First-principles data

When sulfur (S) [P4/mmm] is calculated with GGA-PBE, the V/N is 17 Å³/atom. Experiment gives S (Fddd) a volume of 25.52 Å³/atom (diffraction).

When a free-standing 2D crystal of MoSeTe [R3m] (2 layers) is calculated with r2SCAN+D3(BJ), the electron effective mass m* is 0.58 m_e.

We ran HSE06 hybrid DFT on zinc-blende mercury selenide(110) surface (13.0 Å film) and found that its VBM depth below vacuum is 5.8 eV. Experiment gives HgSe (F-43m) an ionisation energy of 5.8 eV (photoelectric threshold).

We ran GGA-PBEsol on the (11-20) surface of CdSnAs2 [R-3m] (6.0 Å film) and found that its calculated energy gap is 0.0 eV. As measured, bulk CdSnAs2 (I-42d) has a band gap of 0.26 eV.

We ran GGA-PBE on Cd5Mg [P-62m] and found that its density of states N(E) averaged over approximately EF ± 0.4 eV is 0.272 states/eV per atom.

We ran PBE+D3(BJ) on In6Te3Se2S [Cm] and found that its calculated smallest direct gap is 0.764 eV.

We ran WC on CuZrSiP(100) surface [P4/nmm] (7.1 Å film) and found that its surface energy is 2.1 J/m².

We ran GGA-PBEsol on Zr substituting for Ti (Zr_Ti) in Ru2TaTi [P4/mmm] (1 in 8) and found that its density of states N(E) averaged over approximately EF ± 0.4 eV is 0.961 states/eV per atom.

When the (10-10) surface of 2H-SiC [P63mc] (10.7 Å film, hydrogen-capped) is calculated with PBE+D3(BJ), the VBM depth below vacuum is 5.0 eV.

When SnMg2Br6 [C2/m] is calculated with PBE+D3(BJ), the a-axis length is 21.11 Å, the cell parameter along the b axis is 3.919 Å, the unit cell dimension c is 6.288 Å, the crystal density is 4.132 g cm⁻³, the average distance from each atom to its closest neighbor is 2.716 Å and the interaxial angle β in the conventional cell is 91.77 deg.

We ran GGA-PBEsol on Si substituting for In (Si_In) (next to 1 As and 3 Sb) in GaAlIn2Sb3As [P1] (1 in 8) (remark: doubtful) and found that its ΔE_sub is 0.9 eV.

We ran r2SCAN meta-GGA on Nb3VN4 [P-6m2] and found that its a-axis length is 2.930 Å and its unit cell dimension c is 10.94 Å.